Calculated properties

According to r2SCAN, monoclinic CoInO₄ (P2₁/c) has a mean distance from Co to its 6 nearest neighbours of 1.852 Å.
According to PBEsol, tetragonal BaZnTiSe₄ (P4/nbm) has an elastic Debye temperature of 202.7 K.
According to PET-OMat-S (machine-learned potential), tetragonal HfTiMoAg (P4mm) has a volume of 18.0 Å³/atom.
According to r2SCAN, tetragonal NaAg₄Br₅ (I4/mmm) (-0.8% equibiaxial strain in (001)) has an energy relative to the unstrained cell of 0.637 meV/atom and a mean in-plane stress, positive in tension of -0.534 GPa.
At the r2SCAN level, cubic FrCsKLaI₆ (F4̄3m) (remark: doubtful: the cell and its end members may not have kept one structure) shows an energy of mixing from Fr2KLaI6 and Cs2KLaI6 in the Fm-3m structure of 0.006 meV/atom.
According to HSE06, rhombohedral potassium hexafluoroosmate(V) (R3̄m) has a largest spin moment on one atom of 1.725 μB.
At the HSE06 level, tetragonal HfTiIn (P4/nmm) (remark: without LO-TO splitting) shows a highest zone-center phonon frequency of 193 cm-1.
According to BEEF-vdW, B4P3Sb (P3m1) (remark: without LO-TO splitting) has a highest zone-center phonon frequency of 789 cm-1.
At the LDA level, InGaAlP3 (Imm2) (remark: doubtful) shows a mean electron effective mass of 0.17 m_e.
At the PBEsol+DMFT level, triclinic MnV₂S₄ (P1̄) (remark: not the ground state) shows a largest lasting moment of a d shell in the paramagnet of 3.823 μB and a largest instantaneous moment of a d shell of 3.991 μB.
According to r2SCAN+SOC, rhombohedral Nb₃Ru₂Mo₂ (R3̄m) has a density of states within about 0.2 eV of the Fermi level of 0.896 states/eV per atom.
At the r2SCAN level, tetragonal NiAu₂Zn (I4̄m2) shows a density of states within about 0.2 eV of the Fermi level of 0.354 states/eV per atom, a mean Fermi velocity of 7.525 10⁵ m/s, a Drude plasma energy (mean over directions) of 6.139 eV, a Drude plasma energy (in the basal plane) of 5.323 eV, a Drude plasma energy (along c) of 7.509 eV and a resistivity times mean free path, ρλ (mean over directions) of 10.69 10⁻¹⁶ Ω m².
At the OFR2 level, orthorhombic TaNb₂Al₉ (Fmmm) shows a volume of 15.6 Å³/atom.
At the r2SCAN level, trigonal SnGeSi₄ (P3m1) (under 8 GPa) shows a volume of 20.9 Å³/atom.
At the r2SCAN level, orthorhombic IrPt₂ (Immm) (remark: without LO-TO splitting) shows a highest zone-center phonon frequency of 162 cm-1.
At the PBEsol level, trigonal SrMg₂H₆ (P3̄1m) shows a mean electronic relative permittivity of 3.811, a long-wavelength refractive index (mean over directions) of 1.952 and a birefringence (extraordinary less ordinary index) of -0.055.
According to r2SCAN, trigonal Pd₂Fe₇ (P3̄1m) (at the lattice parameters of Co₂Fe₇) has a density of states within about 0.2 eV of the Fermi level of 0.649 states/eV per atom, a spin polarisation near the Fermi level of -57.82 % and a largest spin moment on one atom of 2.674 μB.
At the TPSS level, tetragonal TaMoN (P4/nmm) shows a density of states within about 0.2 eV of the Fermi level of 0.265 states/eV per atom.
According to HSE06, rhombohedral Al₇P₂Bi₃Sb₂ (R3m) has a formation energy of -0.21 eV/atom.
According to rSCAN, NiAs-type BeTe (P63/mmc) has a density of states within about 0.2 eV of the Fermi level of 0.143 states/eV per atom and an energy relative to the zinc blende structure of 567.2 meV/atom.
According to PET-MAD-S 1.6+D3(BJ) (machine-learned potential), trigonal HgAlSF (P3m1) has a shear modulus (Hill average) of 7.73 GPa, a Young's modulus (Hill average) of 20.51 GPa, an elastic constant C11 of 64.44 GPa, an elastic constant C12 of 19.70 GPa, an elastic constant C13 of 4.63 GPa and an elastic constant C33 of 21.59 GPa.
According to LDA, orthorhombic CaZn₃S₂Se₂ (Amm2) has a calculated band gap of 1.05 eV.
At the BEEF-vdW level, tetragonal Sc₃CoNiPt (I4/mmm) shows a formation energy of -0.71 eV/atom.
At the PBEsol level, orthorhombic Sr₈SbAs₃ (Amm2) shows a shear modulus (Hill average) of 22.67 GPa, a Young's modulus (Hill average) of 55.08 GPa, a highest zone-centre vibration of the computed cell of 163.4 cm⁻¹, an energy of mixing from Sr2Sb and Sr2As in the I4/mmm structure of 8.315 meV/atom, a Poisson's ratio (Hill average) of 0.215 and a longitudinal speed of sound in a polycrystal of 3.754 km/s.
At the r2SCAN level, hexagonal HgMoN₂ (P6₃mc) shows a density of states within about 0.2 eV of the Fermi level of 0.211 states/eV per atom.
At the TPSS level, tetragonal NbTiZnIn (P4mm) shows a formation energy of -0.13 eV/atom.
At the PET-OMAD-S+D3(BJ) (machine-learned potential) level, orthorhombic carbon disulfide (Cmce) (under 6 GPa) (remark: without LO-TO splitting) shows a highest zone-center phonon frequency of 1558 cm-1. When CS2 (Cmce) at ambient pressure is measured, the highest zone-centre phonon is 1530 cm⁻¹ (ATR infrared).
At the WC level, tetragonal ZrTiAgIn (P4mm) (at the lattice parameters of ZrTiCuIn) (remark: doubtful) shows a mean Fermi velocity of 3.254 10⁵ m/s.
According to PET-OMat-S (machine-learned potential), tetragonal MnBeZn₂O₄ (I4̄2m) (uniaxial strain ∥ [110]: -1.6%) has a lowest optical phonon at the zone centre (negative if imaginary) of 141.8 cm⁻¹.
According to r2SCAN, tetragonal CaAl₂Te₄ (I422) has a mean electron effective mass of 0.30 m_e.
According to r2SCAN, tetragonal Ti₄VCo (P4/mmm) has a density of states within about 0.4 eV of the Fermi level of 1.556 states/eV per atom and a highest zone-centre vibration of the computed cell of 283.0 cm⁻¹.
According to r2SCAN, orthorhombic ZrTiN (Cmmm) has a density of 5.976 g/cm³, a mean distance to the nearest neighbour of 2.153 Å, a lattice constant a of 7.012 Å, a lattice constant b of 7.661 Å, a lattice constant c of 3.168 Å and a mean distance from Zr to its 3 nearest neighbours of 2.243 Å.